Calculated properties

WC predicts that orthorhombic IrAgCu₂Al₄ (Cmm2, No. 35) (at the lattice parameters of IrCoCu₂Al₄) has a near-Fermi-level density of states (DOS, window half-width ≈ 0.2 eV) of 0.285 states/eV per atom.

WC gives BiAuOS (Cmme, orthorhombic) a near-Fermi-level density of states (DOS, window half-width ≈ 0.2 eV) of 0.043 states/eV per atom.

HSE06 hybrid DFT gives V<sub>2</sub>WC<sub>2</sub> (R-3m, rhombohedral) (constrained to the TiV<sub>2</sub>C<sub>2</sub> lattice) a calculated E<sub>gap</sub> of 0.00 eV.

DFT (PBEsol) gives AgSrGe<sub>3</sub> (I4mm, tetragonal) a ρλ product along [001] of 73.42 10⁻¹⁶ Ω m².

DFT-LDA predicts that TiP-type ZrAs (P63/mmc) (at 10 GPa) has a cell volume per atom of 18.3 Å^3/atom. When ZrAs (P63/mmc) at ambient pressure is measured, the volume is 20.16 Å³/atom (diffraction).

PET-MAD-S 1.6 (machine-learned potential) predicts that NaK3TiS4 (P-43m) has an E<sub>f</sub> of -1.27 eV/atom.

SevenNet-l3i5 (machine-learned potential) gives Rb2AuF (R-3m) a cell volume per atom of 33.8 Å^3/atom.

r2SCAN meta-GGA predicts that MgBa<sub>2</sub>SeO<sub>6</sub> (Fm-3m, cubic) (remark: doubtful) has a hole eff. mass (directional harmonic avg.) of 1.414 mₑ.

HSE06 hybrid DFT predicts that AlIr<sub>7</sub> (Fm-3m, cubic) (remark: doubtful: it includes the strain energy of another functional's geometry) has an E<sub>f</sub> of -0.27 eV/atom.

AM05 gives RuPt (P4/mmm) (on the lattice of FePt) a near-Fermi-level density of states (DOS, window half-width ≈ 0.2 eV) of 1.224 states/eV per atom and an average Fermi velocity of 5.334 10⁵ m/s.

DFT (PBEsol) gives CoPt<sub>3</sub> (Pm-3m, cubic) a net magnetization of 0.71 Bohr magnetons per atom. Experimentally, it has a saturation moment per atom of 0.7 μB.

rVV10 predicts that HfTe2 (R-3m) has a calculated E<sub>gap</sub> of 0.00 eV.

HSE06 hybrid DFT predicts that TiCo<sub>2</sub>Nb (Fm-3m, cubic) has a cell volume per atom of 14.3 Å^3/atom.

SevenNet-0 (machine-learned potential) predicts that SrHOBr (P6<sub>3</sub>mc, hexagonal) has a cell volume per atom of 21.0 Å^3/atom.

DFT (PBEsol) gives Ga<sub>3</sub>SrSi (I4mm, tetragonal) a lowest Γ-point phonon frequency excluding acoustic modes (imaginary reported as negative) of 84.76 cm⁻¹, a basal-plane ρ<sub>e</sub>-ph at room temperature of 12.61 micro-ohm cm, a c-axis electron-phonon resistivity at room temperature of 62.17 micro-ohm cm, a λ of 0.387 and an electron mean free path at room temperature of 11.35 nm.

PET-OMat-S (machine-learned potential) gives YLaO<sub>3</sub> (P3m1, trigonal) (-2.25% equibiaxial strain in (0001), other strain components zero) a ΔE vs. the undeformed cell of 17.12 meV per atom and a mean in-plane stress (negative in compression) of -8.399 GPa.